Computed values

NbW₂ReS₈ [Pmm2]; r2SCAN+rVV10; density of states within about 0.4 eV of the Fermi level 0.324 states/eV per atom
ordered Ba₁.₅Sr₀.₅HgBi₂ [Cm]; PBE (remark: doubtful: it includes the strain energy of another functional's geometry); energy of formation -0.70 eV per atom
ordered YSc₀.₅In₀.₅N₂ [I4̄m2], (100) surface plane, 9.6-Å-thick slab; LDA; electron affinity 2.93 eV
Al₃AsSb₂ [P3m1], Se substitutional on Sb (Se_Sb) (site 3 of 4), site fraction 1/12; PET-OMat-S+D3(BJ) (machine-learned potential); substitution energy -0.75 eV
ordered In₀.₅Ga₀.₅N [P3m1], (112̄0) surface plane, 6.7-Å-thick slab; PBE+D3(BJ); ionization potential 5.49 eV
SiC [P6̄m2], sheet, number of layers: 1; r2SCAN+rVV10; cleavage energy 0.40 J/m²
Si6C3Sn2Ge [Cm]; MACE-MPA-0 (machine-learned potential); longitudinal speed of sound in a polycrystal 5.825 km/s; transverse speed of sound in a polycrystal 2.977 km/s; elastic Debye temperature 383.9 K
CoNiSi [F-43m], (110) surface, 5.7 Å film; PBEsol; work function 4.44 eV
V₆FeNi [Pm3̄]; WC; density of states within about 0.4 eV of the Fermi level 0.971 states/eV per atom
MgO [Fm-3m], (110) surface, 10.4 Å film; HSE06@PBE; calculated smallest direct gap 3.684 eV [measured: bulk MgO (Fm-3m): band gap = 7.77 eV]
zinc blende GaSb, neutral Ga antisite on the Sb site (Ga_Sb), Sb-rich limit, 32-atom supercell; PBEsol (remark: doubtful); defect formation energy 0.91 eV
CoNiSi₄ [P4/mmm], Fe substitutional on Ni (Fe_Ni), site fraction 1/4; MACE-MPA-0 (machine-learned potential); substitution energy 0.22 eV
Nb3Au [Pm-3n], Ni substituting for Au, 1 in 8; PBEsol; density of states within about 0.4 eV of the Fermi level 1.150 states/eV per atom
IrPt₂ [Immm], (001) surface plane, 4.2-Å-thick slab; MACE-MPA-0 (machine-learned potential); surface energy 2.00 J/m²
ordered Ni₂Ge₀.₅Si₀.₅ [Pmn2₁], neutral Ge antisite on the Si site (Ge_Si), 24-site supercell; PBEsol; mean outward shift of the defect site's first shell of neighbours 0.034 Å; largest shift of a host atom 0.062 Å
SrHfO3 [Pnma], P substituting for O (site 2 of 2), 8.33% P; LDA; calculated widest gap near the Fermi level 2.502 eV; calculated gap between filled and empty levels 0.000 eV [measured: SrHfO3 (Pnma): band gap = 6.1 eV (film, spectroscopic ellipsometry)]